DFT results

- Ba(OH)2·H2O [Pm, #6]: r²SCAN cell volume per atom 11 Å³ per atom
- L21 LaAg2In: r²SCAN cell volume per atom 23 Å³ per atom [experiment: volume = 22.90 Å³/atom (diffraction)]
- CuMnTe2 [I-42d, #122]: r²SCAN cell volume per atom 28 Å³ per atom
- Gd2NiPd3Sn2 [Pn-3m]: r²SCAN cell volume per atom 19 Å³ per atom
- ZnF2 [I-42d]: r²SCAN cell volume per atom 23 Å³ per atom [experiment: ZnF2 (P42/mnm): volume = 11.56 Å³/atom (diffraction)]
- beta-NaVO3 [Pnma]: r²SCAN cell volume per atom 15 Å³ per atom [experiment: volume = 13.85 Å³/atom (diffraction)]
- MoSI [F-43m, #216]: r2SCAN+rVV10 cell volume per atom 23 Å³ per atom
- Na2NiS2 [Cmc21, #36]: r2SCAN+rVV10 cell volume per atom 18 Å³ per atom
- TbRhBi [P63mc]: r²SCAN cell volume per atom 23 Å³ per atom
- TlAlSiO4 [Pnma, #62]: r²SCAN cell volume per atom 15 Å³ per atom [experiment: TlAlSiO4 (P21/c): volume = 15.04 Å³/atom (diffraction)]
- K2Fe3CuAs4 [C222]: r2SCAN+rVV10 cell volume per atom 21 Å³ per atom
- KTlGe2I6 [Fm-3m]: r²SCAN cell volume per atom 40 Å³ per atom